Computed values

formula	space group	system	theory	remark	theoretical smallest valence-to-conduction band gap at the same k-point [eV]	lab value
ZrTi3O8	Cmmm	-	PBEsol0	-	4.222	-
glaserite-type K3NaSe2O8	P-3m1	+1.5% uniaxial strain along [1-100]	DFT-LDA	-	3.756	-
tetragonal rutile tin dioxide	-	+1.5% shear strain between [100] and [001]	PBE+SOC	-	0.690	unstrained SnO2 (rutile, P42/mnm): band gap 3.7 eV (0 K)
GeBiSbTe4	-	2D sheet, +2% uniaxial strain in its plane, at right angles to a shortest lattice vector, other dimensions held	hybrid DFT (HSE06)	-	0.699	-
BiSbTe3	Pmc21, #26	+1.6% biaxial strain in the (001) plane	PBE+D3	-	0.407	-
hexagonal K3Bi	P63/mmc	-	hybrid DFT (HSE06)	-	0.536	-
otavite (cadmium carbonate)	R-3c, #167	-0.75% biaxial strain in the (10-10) plane	DFT (r2SCAN)	-	4.370	-
Al2Ga3InN6	P3m1, #156	-1.5% biaxial strain in the (0001) plane	HSE06@PBE	-	2.132	-
Mg4OSe3	R3m, #160	-	DFT (PBEsol)	-	1.274	-
ZnSnN2 (zinc tin nitride)	P21/c, #14	-	DFT (r2SCAN)	-	0.477	-
Sc2GaAlS6	R3	-2% uniaxial strain along [0001]	B3LYP	-	3.239	-
SnSiO4	P321, #150	-	PBE0@PBE	-	4.798	-
MgPbSSe	Pmm2, #25	-	TASK	-	3.037	-
reidite (zirconium silicate)	-	-	HSE06@PBE	-	6.420	-
Ge4STe3	Pm, #6	+1.5% biaxial strain in the (001) plane	HSE06@PBE	doubtful: the k-points may have missed a band edge, or a crossing of bands	0.850	-
AlB3N4	P-6m2, #187	-	PBE0	-	4.385	-
cubic boron antimonide	-	-	PBE0	-	4.359	-
Ti2ZrHfS8	Pm, #6	-	GFN1-xTB (tight binding)	doubtful: it relaxed to a cell whose proportions differ from the given one's by over 8%	0.463	-
alpha-lithium aluminate	-	at 3 GPa	LDA (VWN)	-	6.458	-
Pt2Se3S	-	2D sheet	HSE06@PBE	-	2.231	-
zinc-blende cadmium sulfide	-	+3% biaxial strain in the (001) plane, other dimensions held	PBE+D4	-	0.856	unstrained CdS (sphalerite, F-43m): band gap 2.42 eV (298 K)
anti-K2NiF4-type Sr4Sb2O	-	-	DFT (PBE)	-	1.155	-
α-cristobalite SiO2	P41212	-	HSE06@PBE	-	7.408	SiO2 (P42/mnm): optical gap 8.75 eV (single crystal, 290 K, optical absorption threshold)
defect chalcopyrite CdAl2Te4	I-4	-	PBE0@PBE	-	3.228	-
Y2MgGeO6	P4/mmm, #123	on the lattice of MgLa2GeO6	B3LYP	-	4.832	-
YScIn2N4	Cm	+4.5% shear strain between [001] and [010]	vdW-DF-cx	-	1.133	-
SnTiCa2O6	Fm-3m, #225	on the lattice of Sr2TiSnO6	PBE0	-	5.514	-
alpha-aluminum fluoride	-	-	DFT-LDA	-	8.058	band gap 11.0 eV (approximate value)
2H-tungsten diselenide	-	-	GW (G0W0@PBE)	-	1.997	smallest direct gap 1.69 eV (as the energy of the A exciton, extrapolated to 0 K, by reflectance contrast spectroscopy, on a flake 20 nm thick)
SnHfPb2O6	P4/m, #83	-	HSE06@PBE	-	3.447	-
YNbO4 (yttrium niobate)	Cmmm, #65	on the lattice of BiNbO4	DFT-LDA	-	2.270	unstrained YNbO4 (monoclinic fergusonite, C2/c): band gap 4.55 eV (powder, UV-vis diffuse reflectance)
Li2Cs2TeSe3	P3m1, #156	at 0.5 GPa	GW (G0W0@PBEsol)	-	2.090	-